orthorhombic AlCoB (space group #47)
functional: r²SCAN
volume: 9.7 Å³ per atom

KFeO2 (space group R3)
functional: r²SCAN
volume: 18.0 Å³ per atom
observed: KFeO2 (Pbca): volume = 15.55 Å³/atom (diffraction)

tetragonal In₂Mg₂BaN₄ (space group #84)
functional: r²SCAN
volume: 15.5 Å³ per atom

Ag3InHfO5 (space group C2/m)
functional: r²SCAN
volume: 14.9 Å³ per atom